Task: estimate the PBEsol result for LaZnGa2Al4 [P4/mmm].
Answer: lowest ω_opt(Γ) (< 0 if imaginary) 67.66 cm-1

Q: What does r2SCAN give for weberite Na2NiCrF7?
A: The longest Cr bond length in the first coordination shell is 1.931 angstrom.

Q: What does PBEsol give for NaBiW2S8 [C2/m]?
A: The electron effective mass is 0.52 m₀.

Task: estimate the vdW-DF2 result for Pt5Ni [P4/mmm] (spins ferromagnetic) (remark: doubtful: it includes the strain energy of another functional's geometry).
Answer: ΔH_f 0.19 eV per atom

Task: estimate the r2SCAN result for SmFe2C2 [I4/mmm] (remark: doubtful).
Answer: magnetic moment 0.94 μB/atom

Task: estimate the TASK result for ordered Sn0.25Si0.75BiS [P1].
Answer: theoretical minimum direct energy gap 1.203 eV

Q: What does PET-OMat-S (machine-learned potential) give for MgPd2Ag [Fm-3m]?
A: The ΔH_f is -0.45 eV per atom.

Q: What does MACE-MPA-0 (machine-learned potential) give for LiLuPdGe [F-43m]?
A: The volume per atom is 16.6 Å³/atom.

Q: What does r2SCAN give for Ga6AlN3As4 [R3m]?
A: The near-Fermi-level density of states (DOS, window half-width ≈ 0.4 eV) is 0.264 states/eV per atom.

Q: What does LDA give for Fe7Pb7F34 [C2/m] (remark: not the ground state)?
A: The magnetic moment is 0.71 μB/atom.

Q: What does MN15-L give for Sr2Pt3AuSn4 [P-4m2] (remark: doubtful)?
A: The near-Fermi-level density of states (DOS, window half-width ≈ 0.2 eV) is 0.403 states/eV per atom.

Task: estimate the HSE06 result for Heusler-type trimanganese silicide (remark: doubtful: the run may have ended in a false, metastable or unconverged electronic or spin state).
Answer: near-Fermi-level density of states (DOS, window half-width ≈ 0.2 eV) 0.299 states/eV per atom, near-E_F spin polarization -100 % and largest local magnetic moment (spin contribution) 1.332 μB
Measurements on it find an ordered moment of 0.19 μB (D0_3, for Mn, 4.2 K, B/D sites).

Task: estimate the r2SCAN result for W3RuN4 [Fmm2] (remark: doubtful: the result may have an error that comes from the set-up or the analysis).
Answer: ⟨d_NN⟩ (Ru site, 6-fold coordination) 2.270 angstrom

Q: What does PET-OMat-S (machine-learned potential) give for NpN (neptunium nitride) [Fm-3m]?
A: The volume per atom is 14.3 Å³/atom.

Task: estimate the r2SCAN result for Ni2Se [Cmcm].
Answer: near-Fermi-level density of states (DOS, window half-width ≈ 0.2 eV) 1.045 states/eV per atom

Q: What does SCAN+rVV10 give for ordered In0.8Al0.2P0.2Sb0.8 [R3m]?
A: The theoretical band-gap energy is 0.00 eV.

Q: What does PBEsol give for Pb5SO8 [P21/c]?
A: The lowest ω_opt(Γ) (< 0 if imaginary) is 25.14 cm-1.

Task: estimate the GFN1-xTB (tight binding) result for ordered Bi2S0.5Se0.5Te2 [R3m].
Answer: volume per atom 27.9 Å³/atom

Q: What does WC give for MnReIr8 [P4/m] (spins up-up-down)?
A: The magnetic moment is 0.07 μB/atom.

Task: estimate the SCAN result for Ti2Ir2In [P4/mbm].
Answer: near-Fermi-level density of states (DOS, window half-width ≈ 0.2 eV) 0.627 states/eV per atom

Task: estimate the AM05 result for CaSnO3 (calcium tin oxide) [I4/mcm].
Answer: theoretical band-gap energy 2.41 eV
In experiments on CaSnO3 (Pnma), the band gap is 4.4 eV (powder, diffuse reflectance).

Task: estimate the r2SCAN result for AuCu2In2 [I4mm].
Answer: theoretical band-gap energy 0.00 eV

Q: What does r2SCAN+SOC give for AuCd4 [I4/m]?
A: The near-Fermi-level density of states (DOS, window half-width ≈ 0.2 eV) is 0.347 states/eV per atom.

Q: What does MACE-MPA-0 (machine-learned potential) give for ordered Mg1.5Cd0.5SnSe3 [P4mm] (remark: doubtful: it includes the strain energy of another functional's geometry)?
A: The ΔH_f is -0.56 eV per atom.

Task: estimate the r2SCAN result for Sn2Cd3S3Se2 [R3m].
Answer: theoretical band-gap energy 0.62 eV

Q: What does r2SCAN give for NaCuSe [Cmme] (-1% biaxial strain in the (001) plane) (remark: doubtful: it relaxed to a cell whose proportions differ from the given one's by over 8%)?
A: The strong-absorption onset (α = 10 μm⁻¹) is 3.221 eV, the optical reflectivity at a wavelength of 589 nm is 16.97 %, the real part of the complex refractive index at 589 nm is 2.401, the extinction coefficient k at 589 nm is 0.001, the real part of the complex refractive index at 193 nm is 1.607 and the extinction coefficient k at 193 nm is 1.526.

Q: What does HISS+SOC give for Sc2TaC2 [C2/c] (-1% biaxial strain in the (001) plane)?
A: The volume per atom is 14.1 Å³/atom.

Task: estimate the r2SCAN+D3(BJ) result for 1T-hafnium ditelluride [P-3m1] (+1.5% shear strain between [1-100] and [11-20]).
Answer: theoretical band-gap energy 0.00 eV

Q: What does HSE06 give for Sr4TaVN2O6 [Amm2]?
A: The mass density is 5.936 g/cc, the average nearest-neighbour interatomic distance is 2.062 angstrom, the lattice constant a is 5.584 angstrom, the unit-cell edge length b is 12.47 angstrom, the c-axis lattice parameter is 5.674 angstrom and the ⟨d_NN⟩ (V site, 6-fold coordination) is 1.973 angstrom.

Q: What does r2SCAN+rVV10 give for Ta2MnPd9 [I4/mmm] (-2.4% uniaxial strain along [100]) (remark: not the ground state)?
A: The near-Fermi-level density of states (DOS, window half-width ≈ 0.4 eV) is 0.466 states/eV per atom, the near-E_F spin polarization is 6.85 % and the largest local magnetic moment (spin contribution) is 4.401 μB.

Q: What does PBEsol give for TiWNi2Si4 [P2/m]?
A: The volume per atom is 13.0 Å³/atom.

Task: estimate the r2SCAN result for Hg2ZnSe2Te [I-4m2].
Answer: volume per atom 29.0 Å³/atom